Calculated properties

compound & space group & case & functional & remark & result & measured \\
\hline
CaZn$_2$As$_2$ & P-3m1, trigonal & pressure: 2 GPa & DFT (r2SCAN) & - & hole mass (harmonic mean over directions) 0.184 m_e & - \\
ordered Cd$_{0.5}$Zn$_{0.5}$S & P-4m2, tetragonal & - & DFT-PBEsol & - & hole mass (harmonic mean over directions) 0.313 m_e & - \\
cubic BaF$_2$ & Fm-3m, cubic & +3% uniaxial deformation along [110] & DFT (LDA) & doubtful & hole mass (harmonic mean over directions) 3.275 m_e & - \\
ordered Cd$_{0.5}$Zn$_{0.5}$Te & R3m, rhombohedral & - & DFT-PBEsol & - & hole mass (harmonic mean over directions) 0.158 m_e; shear modulus (Hill average) 17.88 GPa; Young's modulus (Hill average) 47.35 GPa; elastic constant C11 71.17 GPa; elastic constant C12 31.74 GPa & - \\
delafossite AgInO$_2$ & - & +0.5% equibiaxial strain in (0001) & DFT-PBE & doubtful: the gap is so narrow that the bands may be inverted & hole mass (harmonic mean over directions) 1.280 m_e & - \\
rock-salt RbI & Fm-3m & - & DFT-PBEsol & - & hole mass (harmonic mean over directions) 1.056 m_e; shear modulus (Hill average) 5.27 GPa; Young's modulus (Hill average) 13.64 GPa; elastic constant C11 27.42 GPa; elastic constant C12 2.91 GPa; elastic constant C44 2.75 GPa & shear modulus = 4.9 GPa (polycrystal, 298 K), Young's modulus = 13 GPa (polycrystal, 298 K), C11 = 25.8 GPa (295 K), C12 = 3.75 GPa (rock salt, single crystal), C44 = 2.8 GPa (rock-salt) \\
ScYN$_2$ & P4/nmm, tetragonal & - & DFT (r2SCAN) & - & hole mass (harmonic mean over directions) 0.370 m_e & - \\
CsSnAs & P6$_3$mc, hexagonal & - & PBEsol+D3(BJ) & - & hole mass (harmonic mean over directions) 0.227 m_e; shear modulus (Hill average) 18.16 GPa; Young's modulus (Hill average) 45.57 GPa; elastic constant C11 51.77 GPa; elastic constant C12 21.73 GPa & - \\
CsAu$_3$Te$_2$ & P-3m1, trigonal & - & SCAN & - & hole mass (harmonic mean over directions) 0.719 m_e & - \\
c-BAs & - & - & DFT-PBE & - & hole mass (harmonic mean over directions) 0.231 m_e; shear modulus (Hill average) 125.0 GPa; Young's modulus (Hill average) 285.0 GPa; elastic constant C11 266.6 GPa; elastic constant C12 64.49 GPa; elastic constant C44 144.2 GPa & shear modulus = 128 GPa (zincblende, single crystal, averaged), Young's modulus = 388 GPa (cubic, single crystal), C11 = 285 GPa (zinc blende, single crystal, surface acoustic waves and picosecond ultrasonics), C12 = 79.5 GPa (zinc blende, single crystal, from C11 and literature bulk modulus), C44 = 149 GPa (zinc blende, single crystal, 300 K, picosecond ultrasonics with literature bulk modulus) \\
B$_2$PSb & P-4m2, tetragonal & - & DFT-PBEsol & - & hole mass (harmonic mean over directions) 0.238 m_e & - \\
half-Heusler ZrNiGe & F-43m, cubic & - & MS2 & - & hole mass (harmonic mean over directions) 0.581 m_e & - \\